DFT results

r²SCAN gives Cs2Te3 (Cmc2_1) a calculated electronic band gap of 0.77 eV.

PET-OMat-S (machine-learned potential) predicts that CuGaSSe (Cc) has a softest optical mode frequency at q = 0 (negative if unstable) of 66.56 1/cm.

PBE gives fully lithiated graphite (LiC6) (+3% biaxial strain in the (0001) plane) a softest optical mode frequency at q = 0 (negative if unstable) of 192.8 1/cm.

r²SCAN gives an atomically thin sheet of ordered Hf0.4Zr0.6S2 (-2.4% biaxial strain in its plane) a strain energy E_s of 14.27 meV per atom and a mean in-plane 2D stress (positive = tensile) of -2.605 N/m.

PET-OMAD-S (machine-learned potential) predicts that AuLi4 (R-3m) has a second-order elastic constant C11 of 40.14 GPa, a second-order elastic constant C12 of 32.19 GPa, a second-order elastic constant C13 of 11.24 GPa, a second-order elastic constant C33 of 47.35 GPa and a second-order elastic constant C44 of 2.16 GPa.

In experiments on unstrained FeCl2 (R-3m), the saturation moment per atom is 1.467 μB (single crystal, in a saturating field, 4.2 K, saturation magnetisation above the metamagnetic transition). rev-vdW-DF2 predicts that FeCl2 (C2/m) (+1.5% biaxial strain in the (001) plane) (remark: not the ground state) has a net magnetic moment μ of 0.00 μ_B/atom.

r²SCAN gives PbFe2O3 (P2_1/m) a net magnetic moment μ of 0.00 μ_B/atom.

r²SCAN predicts that TaW3S8 (Pmm2) (-3% biaxial strain in the (010) plane, other dimensions held) has a density of states N(E) averaged over approximately E_F ± 0.4 eV of 0.253 states/eV per atom.

PET-OMAD-S (machine-learned potential) gives TlBPAs (R3m) (-3% biaxial strain in the (11-20) plane) a cell volume per atom of 19.1 A^3/atom.

SCAN predicts that WTa7 (P2/m) has a density of states N(E) averaged over approximately E_F ± 0.2 eV of 1.124 states/eV per atom.

In the lab, TiN (Fm-3m) shows a bulk modulus of 282 GPa (powder, radial X-ray diffraction in a diamond-anvil cell at 54.7 degrees). PET-OMat-S (machine-learned potential) predicts that δ-TiN has a bulk modulus B_0 of 278 GPa.

SevenNet-0 (machine-learned potential) gives TaVCN (P3m1) a second-order elastic constant C11 of 390.1 GPa, a second-order elastic constant C12 of 244.1 GPa, a second-order elastic constant C13 of 193.2 GPa, a second-order elastic constant C33 of 532.1 GPa and a second-order elastic constant C44 of -47.19 GPa.